DyNiSb in F-43m
functional: rVV10
lattice constant a: 6.400 Å
expt.: a = 6.298 Å (powder)

alpha-quartz GeO₂
functional: PET-OMat (a learned potential that was trained on PBE), at its own relaxed structure and not DFT's
volume: 14.4 Å³/atom
expt.: volume = 13.54 Å³/atom (298 K, diffraction)

scheelite CaO₄W
functional: SCAN
elastic constant C33: 147 GPa
elastic constant C44: 34.2 GPa
elastic constant C66: 41.5 GPa
expt.: C33 = 132.4 GPa (1.5 K, ultrasound velocities), C44 = 35.6 GPa (4.2 K, ultrasound velocities), C66 = 47.7 GPa (4.2 K, ultrasound velocities)

chalcopyrite GaLiTe₂
functional: DFT (r2SCAN)
calculated least direct gap: 2.19 eV
expt.: band gap = 2.41 eV

zircon-type O₄PY
functional: DFT-PBE
remark: without LO-TO splitting
highest zone-center phonon frequency: 1010 cm-1
expt.: highest zone-centre phonon = 1058 cm⁻¹ (Raman)

C15 TaV₂ in Fd3̄m
functional: optB86b-vdW
lattice constant a: 7.080 Å
expt.: a = 7.16 Å (MgCu2 type, neutron diffraction)

löllingite-type As₂Ru
functional: r2SCAN0
formation energy: -0.65 eV/atom

cubic intermetallic Pd₂MnSn in Fm3̄m
functional: BLYP
lattice constant a: 6.552 Å
expt.: a = 6.383 Å (L2_1)

rhombohedral scandium chromium oxide Sc₃CrO₆ in R3̄
functional: r2SCAN+D3
remark: the highest polar mode's
TO phonon at Γ: 640 cm⁻¹

cubic Co₃O₄
functional: r2SCANh
calculated band gap: 2.65 eV

Si
functional: HSE06+D3
calculated band gap: 1.09 eV
expt.: band gap = 1.12 eV (diamond cubic, 300 K, absorptance spectroscopy with Tauc analysis)

spinel-type C₄K₂N₄Zn
functional: SCAN
elastic constant C33: 27.7 GPa
elastic constant C44: 3.5 GPa
elastic constant C66: 3.5 GPa

orthorhombic barium gadolinium zinc oxide BaGd₂ZnO₅ in Pnma
functional: PBE0
volume: 14.3 Å³/atom
expt.: volume = 14.36 Å³/atom (diffraction)

tetragonal terbium boride TbB₄ in P4/mbm
functional: optB86b-vdW
isotropic shear modulus: 147 GPa
isotropic Young's modulus: 348 GPa
isotropic Poisson's ratio: 0.184
elastic constant C11: 449 GPa
elastic constant C12: 80.9 GPa
elastic constant C13: 38.8 GPa

hexagonal intermetallic Mn₃Sn in P6₃/mmc
functional: DFT-PBE
elastic constant C33: 217 GPa
elastic constant C44: 34.6 GPa
elastic constant C66: 66.7 GPa
expt.: C33 = 165.3 GPa (hexagonal kagome, antiferromagnetic, single crystal, 300 K, resonant ultrasound spectroscopy), C44 = 52 GPa (hexagonal kagome, antiferromagnetic, single crystal, 300 K, resonant ultrasound spectroscopy), C66 = 50.8 GPa (hexagonal kagome, antiferromagnetic, single crystal, 300 K, resonant ultrasound spectroscopy)

Ti2CS in P63/mmc
functional: r2SCANh
elastic constant C33: 393 GPa
elastic constant C44: 169 GPa
elastic constant C66: 124 GPa

C15 Fe₂Y
functional: MS2
net magnetic moment: 1.17 μB/atom
expt.: saturation moment per atom = 0.97 μB

tetragonal silver copper sulfide Ag₃CuS₂ in I4₁/amd, r2SCAN-optimized structure
functional: hybrid DFT (HSE06)
calculated least direct gap: 0.96 eV
expt.: optical gap = 1.05 eV (at room temperature, by diffuse reflectance, on a powder)

orthorhombic CdCu₂GeS₄
functional: PBE+D3
lattice constant a: 7.665 Å
lattice constant b: 6.509 Å
lattice constant c: 6.278 Å
expt.: a = 7.702, b = 6.549, c = 6.293 Å (orthorhombic wurtzite-like, diffraction, on the paper's own axes)

rock-salt CTa
functional: r2SCAN0
isotropic shear modulus: 254 GPa
isotropic Young's modulus: 617 GPa
isotropic Poisson's ratio: 0.216
elastic constant C11: 827 GPa
elastic constant C12: 130 GPa
elastic constant C13: 130 GPa
expt.: shear modulus = 216 GPa (room-temperature experiment of Brown et al. 1966), Young's modulus = 560 GPa, Poisson's ratio = 0.24 (face centered cubic), C11 = 550 GPa (B1, single crystal, neutron data), C12 = 150 GPa (B1, single crystal, neutron data)

CsCl-type IrSc
functional: SCAN
volume: 16.3 Å³/atom
expt.: volume = 16.48 Å³/atom (diffraction)

orthorhombic bismuth magnesium vanadium oxide BiMg₂VO₆ in Pnma
functional: r2SCAN0
calculated band gap: 5.72 eV

monoclinic lanthanum vanadium oxide LaVO₄ in P2₁/c, r2SCAN-optimized structure
functional: r2SCAN0
calculated least direct gap: 6.32 eV

cubic ytterbium titanium oxide Yb₂Ti₂O₇ in Fd3̄m
functional: DFT-PBE
elastic constant C33: 310 GPa
elastic constant C44: 86.1 GPa
elastic constant C66: 86.1 GPa

orthorhombic potassium silver vanadium oxide KAg₁₁V₄O₁₆ in Pbca
functional: PBE+D3
formation energy: -1.17 eV/atom

zero-dimensional perovskite Cs4PbBr6 in R-3c
functional: hybrid DFT (HSE06)
lattice constant a: 13.979 Å
lattice constant c: 17.482 Å
expt.: a = 13.719, c = 17.308 Å (trigonal zero-dimensional halide, powder, 298 K, hexagonal setting, synchrotron XRD)

monoclinic potassium copper sulfide KCu₃S₂ in C2/m, r2SCAN-optimized structure
functional: r2SCAN0
calculated band gap: 2.45 eV
expt.: band gap = 1.46 eV (powder, UV-vis absorption)

rhombohedral cadmium chloride CdCl₂ in R3̄m, lattice parameters and atomic positions from r2SCAN+rVV10
functional: G0W0 from HSE06
calculated least direct gap: 6.43 eV
expt.: band gap = 6.4 eV (single crystal, near-normal-incidence reflectance)

t-Na₃PS₄
functional: rVV10
calculated band gap: 2.01 eV
expt.: band gap = 4.05 eV (powder, UV-vis diffuse reflectance)

rock-salt LaP in Fm-3m, on the r2SCAN+rVV10 structure
functional: HISS
calculated least direct gap: 0.72 eV

cubic NiO
functional: r2SCAN0
calculated least direct gap: 6.60 eV
expt.: NiO (R-3m): band gap = 4.0 eV (powder, O K-edge x-ray emission and absorption)

rhombohedral tungsten chloride WCl₆ in R3̄
functional: DFT (r2SCAN)
volume: 27.6 Å³/atom
expt.: volume = 25.50 Å³/atom (diffraction)